First-principles data

Crystal; Space group; System; Method; Remark; Result; experimental value
Pt2Si; P-62m; +3% uniaxial strain along [1-100]; r²SCAN; -; DOS within ~0.2 eV of EF 0.182 states/eV per atom; -
2H-SiC; P63mc; +1.5% biaxial strain in the (0001) plane, other dimensions held; GFN1-xTB (tight binding); without LO-TO splitting; highest optical phonon frequency at Γ 694 cm-1; unstrained SiC (3-layer polytype, F-43m): highest zone-centre phonon = 795 cm⁻¹ (Raman)
AlInAu₃La; P2/m; -; RPBE; -; DOS within ~0.2 eV of EF 0.461 states/eV per atom; -
WMoS3Se; P3m1; -; HSE06; -; calculated Eg^dir 2.161 eV; -